With PET-OMAD-S (machine-learned potential), we obtain for GaAl2NAs2 (space group I-4m2) a ΔE_f of -0.5 eV/atom.
With DFT-r2SCAN, we obtain for Ru1 Si1 Zr2 (space group #194) a ΔE_f of -0.3 eV/atom.
Calculations on D022-TiGa3 with revPBE (remark: doubtful: it includes the strain energy of another functional's geometry) yield a ΔE_f of -0.3 eV/atom.
Calculations on C1 Cd1 Ti3 (space group #221) with DFT (LDA) yield a ΔE_f of -0.5 eV/atom.
With DFT (LDA), we obtain for Al1 Cu1 Ti2 (space group #139) (remark: doubtful: it includes the strain energy of another functional's geometry) a ΔE_f of -0.3 eV/atom.
Measurements on TiCu (P4/nmm) find a formation enthalpy of -19.2 kJ/mol, or -0.0995 eV/atom (powder, high-temperature calorimetry). With BLYP+SOC, we obtain for gamma-TiCu (space group #129) (remark: doubtful: it includes the strain energy of another functional's geometry) a ΔE_f of -0.1 eV/atom.
With DFT-PBEsol, we obtain for Mo1 Ta1 W2 (space group #123) a ΔE_f of -0.1 eV/atom.
With DFT (LDA), we obtain for Lu3 Ni4 Sb4 Y1 (space group #215) a ΔE_f of -1.0 eV/atom.